Ru3Sn7 (Im-3m): theory against experiment

Bulk modulus
- expt.: 118.1 GPa (powder, synchrotron X-ray diffraction in a diamond anvil cell below 8 GPa)
- calculated, r²SCAN: 120 GPa

Volume
- expt.: 20.46 Å³/atom (293 K, diffraction)
- calculated, RPBE: 21.71 Å³/atom
- calculated, PET-OMat (a learned potential that was trained on PBE), at its own relaxed structure and not DFT's: 21.19 Å³/atom
- calculated, B3LYP: 21.55 Å³/atom
- calculated, optB86b-vdW: 20.82 Å³/atom
- calculated, SCAN: 20.45 Å³/atom
- calculated, PBE0: 20.37 Å³/atom
- calculated, PBE: 21.25 Å³/atom
- calculated, MS2: 20.83 Å³/atom
- calculated, r²SCAN: 20.75 Å³/atom
- calculated, HSE06: 20.29 Å³/atom
- calculated, BLYP: 22.69 Å³/atom
- calculated, PBEsol: 20.38 Å³/atom
- calculated, BEEF-vdW: 21.6 Å³/atom
- calculated, LDA: 19.92 Å³/atom

Band gap
- expt.: 0 eV (metallic, no gap)
- calculated, PBE: 0.00 eV
- calculated, r²SCAN: 0.00 eV

Lattice constant a
- expt.: 9.353 Å (293 K, diffraction)
- calculated, optB86b-vdW: 9.409 Å
- calculated, HSE06: 9.327 Å
- calculated, r²SCAN: 9.402 Å
- calculated, vdW-DF2: 9.816 Å
- calculated, optB88-vdW: 9.48 Å
- calculated, PBE: 9.472 Å
- calculated, LDA: 9.271 Å
- calculated, AM05: 9.327 Å
- calculated, BEEF-vdW: 9.524 Å
- calculated, PBE0: 9.34 Å
- calculated, PBEsol: 9.341 Å
- calculated, HSEsol: 9.266 Å
- calculated, PBE+D3: 9.369 Å
- calculated, r2SCAN0: 9.303 Å